Computed values

| compound | space group | case | theory | remark | result | experiment |
|---|---|---|---|---|---|---|
| trigonal Cu2ScAlO4 | P-3m1 | - | MACE-MPA-0 (machine-learned potential) | - | average volume per atom 11.8 A^3/atom | - |
| orthorhombic CdHg3S2Te2 | Cmm2 | - | r²SCAN | doubtful | E_f -0.28 eV/atom | - |
| monoclinic Ti3GeO8 | Cm | biaxially strained by +1.5% in the (100) plane | GGA-PBEsol | - | a-axis length 10.18 Å; cell length b 3.801 Å; unit cell dimension c 7.581 Å; mass per unit volume 4.202 g/cm³; nearest-neighbor distance averaged over all atoms 1.916 Å; distance from titanium to the closest atom in its first coordination shell 1.920 Å | - |
| Sr2RuSnO6 | I4/m | - | GGA-PBE | not the ground state | average volume per atom 13.2 A^3/atom | - |
| tetragonal La2AuCoSb4 | P-4m2 | - | LDA | - | net magnetic moment μ 0.20 μ_B/atom | - |
| orthorhombic Ba3HfTi2O9 | Amm2 | under uniaxial strain of +1.2% in the [001] direction | r²SCAN | - | theoretical minimum direct band gap 3.396 eV | - |
| trigonal In3P2Sb | P3m1 | - | AM05 | - | frequency of the lowest Γ-point optical mode (negative values denote imaginary frequencies) 35.80 cm-1 | - |
| In3GaSbP3 | R3m | -1.5% biaxial strain in the (0001) plane, other dimensions held | LDA | - | E_strained − E_unstrained 5.905 meV/atom; direction-averaged in-plane stress σ_ip (positive for tension) -2.498 GPa | - |
| 2H-tungsten diselenide | - | - | optB88-vdW | - | average volume per atom 21.3 A^3/atom | volume 20.15 Å³/atom (diffraction) |
| KGaGeO4 | P63 | - | GGA-PBEsol | doubtful | hole conductivity effective mass (directional harmonic mean) 2.793 m₀ | - |
| W7Mo | Pm-3 | - | EAM (force field) | - | average volume per atom 16.6 A^3/atom | - |
| rhombohedral GaAlAsSb | R3m | under uniaxial strain of +2% in the [0001] direction | PET-OMat-S (machine-learned potential) | - | frequency of the lowest Γ-point optical mode (negative values denote imaginary frequencies) 59.19 cm-1 | - |
| Gd2SiMoO8 | I-4 | - | GGA-PBEsol | - | net magnetic moment μ 1.17 μ_B/atom | - |
| 3C-SiC | F-43m | +1% biaxial strain in the (001) plane | non-SCC DFTB (tight binding) | without LO-TO splitting | top zone-centre optical mode 703 cm-1 | unstrained SiC (3C (zinc blende), F-43m): highest zone-centre phonon 797.5 cm⁻¹ (292 K, FTIR reflectance) |
| trigonal Hf3Nb3CN5 | P3m1 | lattice parameters set to Hf3Mo3CN5 values | GGA-PBE | - | density of states within about 0.4 eV of the Fermi energy 0.360 states/eV per atom | - |
| Hg2SeTe | P4/mmm | - | GGA-PBE | - | density of states within about 0.2 eV of the Fermi energy 0.581 states/eV per atom; Fermi-surface average of v_F 6.316 10⁵ m/s | - |